Simulation summary

Within DFT (PBEsol), Sc$_{2}$AlN$_{3}$ (space group #15) (biaxially strained by +1% in the (100) plane) is found to have a maximum first-shell Al–neighbour separation r$_{max}$ of 2.227 Å and an out-of-plane strain ε$_{⊥}$ for the (100) orientation of -0.439 %.
Within DFT (PBEsol), HfTiV$_{2}$N$_{4}$ (space group #10) is found to have a length of lattice vector a of 5.128 Å, a unit-cell edge length b of 3.005 Å, a lattice constant c of 5.198 Å, a crystal density of 8.464 g/cm3, a nearest-neighbor distance averaged over all atoms of 2.088 Å and a β (conventional cell) of 109.8 °.
SrCaRu2O6 (space group Imm2) (+0.75% uniaxial strain along [100]) was studied in DFT (r2SCAN), where its maximum first-shell Ru–neighbour separation r$_{max}$ equals 1.999 Å and its mean ε$_{trans}$ equals -0.215 %.
A two-dimensional structure of Zr$_{2}$VWTe$_{8}$ was studied in DFT (PBEsol) (remark: not the ground state), where its work function Φ equals 4.66 eV.
Within DFT-LDA, ScTaO4 (space group Pbcn) is found to have a calculated minimum direct band gap of 3.076 eV.
Within DFT-LDA, Zn4HgS5 (space group I-4m2) is found to have a minimum optical phonon frequency ω$_{min}$ at the Γ point (imaginary modes negative) of 27.05 cm^-1.
vacancy-ordered double perovskite cesium hexabromostannate(IV) (space group #225) was studied in DFT (r2SCAN) (remark: without LO-TO splitting), where its highest optical phonon frequency at Γ equals 207 cm^-1. As measured, it has a highest zone-centre phonon of 222 cm⁻¹ (298 K, nu3 (t1u) mode).
titanium orthosilicate (TiSiO$_{4}$) (space group #65) (biaxially strained by -0.75% in the (010) plane) was studied in DFT (PBE), where its strain energy per atom equals 2.456 meV/atom and its half-trace of the in-plane stress tensor (compression negative) equals -5.631 GPa.
ordered Sc$_{0.5}$In$_{0.5}$N (space group #123) (+1% strain applied along the [001] axis) was studied in PBE+D3(BJ)-ATM, where its strain energy per atom equals 0.852 meV/atom and its uniaxial stress (tension positive) equals 2.234 GPa.
Sc$_{2}$InAl$_{2}$N$_{5}$ (space group #12) was studied in DFT (r2SCAN), where its total energy with respect to the Imm2 configuration with 37% unlike-atom pairs equals -2.153 meV/atom.
MnRuCo$_{2}$Ni$_{4}$ (space group #25) was studied in DFT (PBEsol) (remark: doubtful), where its density of states within about 0.2 eV of the Fermi energy equals 1.365 states/eV per atom.
Within SevenNet-l3i5 (machine-learned potential), CoCu (space group R-3m) is found to have a bulk modulus B of 201 GPa.
Within DFT (PBE), Hf3Ni2Si3 (space group Cmcm) (+2% biaxial strain in the (001) plane) is found to have a length of lattice vector a of 3.925 Å, a unit-cell edge length b of 10.06 Å, a lattice constant c of 12.76 Å, a crystal density of 9.710 g/cm3, a nearest-neighbor distance averaged over all atoms of 2.483 Å and a shortest center-to-vertex distance in the Si coordination polyhedron of 2.322 Å. When Hf3Ni2Si3 (Cmcm) is measured, a = 3.831, b = 9.862, c = 13.003 Å (diffraction, on the paper's own axes). When unstrained Hf3Ni2Si3 (orthorhombic, Cmcm) is measured, the density is 9.97 g/cm³ (X-ray density, X-ray diffraction).
Within DFT (PBE), CaF2-type cobalt disilicide (+3% shear, axes [001] and [110]) (remark: without LO-TO splitting) is found to have a highest optical phonon frequency at Γ of 338 cm^-1.
Within optB86b-vdW, CoNi$_{3}$B$_{2}$ (space group #42) (remark: doubtful: it includes the strain energy of another functional's geometry) is found to have a ΔE$_{f}$ of -0.28 eV atom⁻¹.
Within PBE+U, Gd$_{2}$Pd$_{3}$Ge$_{2}$ (space group #51) is found to have an average volume per atom of 20.4 Å3/atom.
Within DFT (PBEsol), HfZr$_{3}$TiN$_{5}$ (space group #8) (+1.2% strain applied along the [001] axis) is found to have a length of lattice vector a of 10.50 Å, a unit-cell edge length b of 3.162 Å, a lattice constant c of 7.858 Å, a crystal density of 8.368 g/cm3, a nearest-neighbor distance averaged over all atoms of 2.208 Å and a shortest center-to-vertex distance in the N coordination polyhedron of 2.165 Å.
HfS2 (space group P-3m1) (on the lattice of HfSe2) was studied in hybrid DFT (HSE06), where its calculated minimum direct band gap equals 2.866 eV.
Within PET-MAD-S 1.6 (machine-learned potential), double perovskite LiSr$_{2}$ReO$_{6}$ (space group #225) (+1% strain applied along the [111] axis) is found to have a strain energy per atom of 0.650 meV/atom and a uniaxial stress (tension positive) of 1.780 GPa.
arsenous iodide (AsI$_{3}$) (space group #173) was studied in PET-OMat-S+D3(BJ) (machine-learned potential), where its average volume per atom equals 38.8 Å3/atom. Measurements on AsI3 (R-3) find a volume of 40.19 Å³/atom (diffraction).
HfVCSi (space group #160) (20 GPa) was studied in LAK, where its density of states within about 0.2 eV of the Fermi energy equals 0.432 states/eV per atom, its Fermi velocity averaged over the Fermi surface equals 4.111 10⁵ m/s, its spin polarization around the Fermi energy equals 6.76 % and its maximum local spin moment equals 0.596 μB.
Na2ScBiSb (space group P4/nmm) was studied in DFT (r2SCAN), where its calculated band gap E$_{g}$ equals 0.00 eV.
Within DFT-LDA, MoBiI (space group #187) (remark: doubtful: it includes the strain energy of another functional's geometry) is found to have a ΔE$_{f}$ of 0.24 eV atom⁻¹.
ordered Mg$_{0.2}$Zn$_{0.8}$O (space group #166) was studied in DFT (PBE) (remark: doubtful), where its calculated band gap E$_{g}$ equals 1.20 eV. In the lab, Mg0.2Zn0.8O (wurtzite, P63mc) shows a band gap of 3.58 eV (film, 300 K, UV-Vis transmittance and reflectance).